Task: estimate the r²SCAN result for trigonal YTm6P3S6 [P-31m, trigonal].
Answer: density 6.06 g/cm³ and energy above competing phases 11 meV/atom

Task: estimate the r²SCAN result for the (20-1) surface of Zn2PtO4 [Cm] (remark: may be polar).
Answer: surface energy 1.6 J/m2

Q: What does r²SCAN give for trigonal Ag5Tl2O6 [P-31m, trigonal]?
A: The magnetic moment is 0.0 μB/atom.

Q: What does r2SCAN+rVV10 give for a (201)-oriented monoclinic diniobium pentoxide surface [C2/m, monoclinic]?
A: The surface energy is 0.8 J/m2.

Task: estimate the r²SCAN result for NaGaSiO4 [R3].
Answer: volume 13 Å³/atom

Q: What does r2SCAN+rVV10 give for hexagonal LaC9 [P6/mmm, hexagonal]?
A: The shear modulus is 92 GPa and the Young's modulus is 229 GPa.

Q: What does HSE give for monoclinic SnSiO3 [P2_1/c, monoclinic]?
A: The magnetic moment is 0.0 μB/atom.

Q: What does r²SCAN give for triclinic CuSc15O40Se8 [P1, triclinic]?
A: The largest atomic moment is 1.02 μB and the magnetisation is 0.03 T.

Task: estimate the r²SCAN result for Hf2SnC MAX phase [P63/mmc].
Answer: magnetic moment 0.0 μB/atom

Q: What does r²SCAN give for tetragonal Mn10B4AsP [I422, tetragonal]?
A: The density is 7.07 g/cm³, the energy above competing phases is 46 meV/atom, the cohesive energy is 4.32 eV/atom and the states at Fermi level is 0.54 per eV per atom.

Task: estimate the r²SCAN result for the (111) surface of Be3InBP4 [P-43m] (remark: perhaps lowered by a distortion).
Answer: surface energy 0.5 J/m2

Q: What does r2SCAN+U give for monoclinic V3MgO8 [P2_1/c, monoclinic]?
A: The shear modulus is 46 GPa and the Young's modulus is 120 GPa.

Q: What does HSE give for 2H-MoTe2 [P63/mmc]?
A: The computed least direct gap is 1.41 eV and the computed band gap with spin-orbit coupling is 1.14 eV.
In the lab, it shows a smallest direct gap of 1.06 eV (roughly, as the A exciton's energy, at an unstated temperature, by spectroscopic ellipsometry, on exfoliated multilayer flakes) and a band gap of 1.0 eV (indirect, bulk).

Task: estimate the r2SCAN+rVV10 result for Cs3Li2AlAs2Te [Cmme].
Answer: formation energy -0.9 eV/atom

Q: What does r2SCAN+U give for tetragonal Ti4BaO6 [P4/mmm, tetragonal]?
A: The formation energy is -2.9 eV/atom.

Task: estimate the r²SCAN result for trigonal Mg13Sr6Sb13 [P-3, trigonal].
Answer: mean energy of a set of vacancies 1.05 eV

Task: estimate the r²SCAN result for a (11-1)-oriented monoclinic Cu2AgO4 surface [P2_1/c, monoclinic].
Answer: adsorption energy of F by r2SCAN 0.60 eV

Task: estimate the r²SCAN result for monoclinic CdCa4O5 [C2/m, monoclinic].
Answer: magnetic moment 0.0 μB/atom

Task: estimate the r2SCAN+rVV10 result for the (100) surface of (CO2)2(SO3) [C2].
Answer: surface energy 0.1 J/m2

Q: What does r2SCAN+rVV10 give for a (100)-oriented monoclinic Ca3Li4Si2N6 surface [C2/m, monoclinic]?
A: The surface energy is 1.5 J/m2.

Task: estimate the r2SCAN+rVV10 result for triclinic MoSnO4F2 [P-1, triclinic].
Answer: density 5.42 g/cm³, energy above competing phases 131 meV/atom and cohesive energy 4.93 eV/atom

Q: What does r²SCAN give for tetragonal NbZrSi2SbSe [P4/nmm, tetragonal]?
A: The density is 6.61 g/cm³, the energy above competing phases is 12 meV/atom, the cohesive energy is 5.24 eV/atom and the states at Fermi level is 0.16 per eV per atom.

Task: estimate the r²SCAN result for Sc8Ag4Ga3Sn [P4/mmm].
Answer: formation energy -0.5 eV/atom

Task: estimate the r²SCAN result for monoclinic WTiHf2C4 [P2/m, monoclinic].
Answer: volume 11 Å³/atom

Q: What does r²SCAN give for a (01-14)-oriented trigonal Co2ZnN2 surface [P-3m1, trigonal] (spin-unpolarized) (remark: perhaps lowered by a distortion)?
A: The surface energy is 0.9 J/m2.

Task: estimate the r2SCAN+rVV10 result for a (100)-oriented triclinic Bi17GdTe17Se18S surface [P1, triclinic] (remark: may be polar).
Answer: surface energy 0.4 J/m2

Q: What does r²SCAN give for a (31-2)-oriented monoclinic Zr3YN5 surface [Cm, monoclinic]?
A: The surface energy is 1.2 J/m2.

Task: estimate the r²SCAN result for SrGe4O9 [P321].
Answer: magnetic moment 0.0 μB/atom

Task: estimate the r²SCAN result for LiAlGe [F-43m].
Answer: density 3.33 g/cm³, energy above competing phases -153 meV/atom and cohesive energy 3.37 eV/atom

Q: What does r²SCAN give for monoclinic Th2SrBaRb4O8 [C2/m, monoclinic]?
A: The density is 5.96 g/cm³, the energy above competing phases is 9 meV/atom and the cohesive energy is 5.36 eV/atom.

Q: What does r²SCAN give for monoclinic Nb32CrBa3O56 [Pm, monoclinic] (remark: the magnetic order is undecided)?
A: The largest atomic moment is 2.99 μB and the magnetisation is 0.04 T.

Q: What does r²SCAN give for cubic MgLa2Ca2C9 [Pn-3m, cubic]?
A: The formation energy is -0.2 eV/atom.